Ba4CaCu2O6(CO3) (Amm2, No. 38) was studied in r²SCAN (remark: Its Cu is formally divalent, but has no moment here. Opposed spins weren't tried, and may lie lower and have a far wider gap, so this state and its values may be false), where its strongest Raman line equals 697 cm-1, its strongest Raman line percent of area equals 23, its strongest Raman line efficiency equals 810 ×10⁻⁹ per cm per sr, its total Raman efficiency equals 3500 ×10⁻⁹ per cm per sr and its mean electronic permittivity equals 4.08.

Within r²SCAN, B2AsP (P-4m2, No. 115) is found to have a strongest Raman line of 761 cm-1, a strongest Raman line percent of area of 52, a strongest Raman line efficiency of 2300 ×10⁻⁹ per cm per sr, a total Raman efficiency of 4300 ×10⁻⁹ per cm per sr and a mean electronic permittivity of 9.08.

tellurium dioxide (TeO2) (Fdd2, No. 43) was studied in r²SCAN, where its strongest Raman line equals 452 cm-1, its strongest Raman line percent of area equals 31, its strongest Raman line efficiency equals 330 ×10⁻⁹ per cm per sr, its total Raman efficiency equals 1100 ×10⁻⁹ per cm per sr and its mean electronic permittivity equals 4.40. As measured, TeO2 (alpha, tetragonal paratellurite, P41212) has an electronic permittivity of 5.38 (single crystal, along c, 300 K, FT-IR reflectance).

tantalum(V) nitride (Ta3N5) (Cmcm, No. 63) was studied in r²SCAN, where its strongest Raman line equals 127 cm-1, its strongest Raman line percent of area equals 33, its strongest Raman line efficiency equals 5000 ×10⁻⁹ per cm per sr, its total Raman efficiency equals 15000 ×10⁻⁹ per cm per sr and its mean electronic permittivity equals 9.44.

Within r²SCAN, low-pressure magnesium boron nitride is found to have a strongest Raman line of 1072 cm-1, a strongest Raman line percent of area of 62, a strongest Raman line efficiency of 450 ×10⁻⁹ per cm per sr, a total Raman efficiency of 720 ×10⁻⁹ per cm per sr and a mean electronic permittivity of 3.84.

Within r²SCAN, CaCu2GeS4 (I-42m) is found to have a strongest Raman line of 363 cm-1, a strongest Raman line percent of area of 47, a strongest Raman line efficiency of 5900 ×10⁻⁹ per cm per sr, a total Raman efficiency of 12000 ×10⁻⁹ per cm per sr and a mean electronic permittivity of 6.71.

Within r2SCAN+rVV10 and r2SCAN, CaBr2·6H2O (P321, No. 150) is found to have a strongest Raman line of 3571 cm-1, a strongest Raman line percent of area of 31, a strongest Raman line efficiency of 160 ×10⁻⁹ per cm per sr, a total Raman efficiency of 510 ×10⁻⁹ per cm per sr and a mean electronic permittivity of 2.58.

Within r²SCAN, Y2Ag2SeS3 (Cm, No. 8) is found to have a strongest Raman line of 73 cm-1, a strongest Raman line percent of area of 12, a strongest Raman line efficiency of 190 ×10⁻⁹ per cm per sr, a total Raman efficiency of 1600 ×10⁻⁹ per cm per sr and a mean electronic permittivity of 7.17.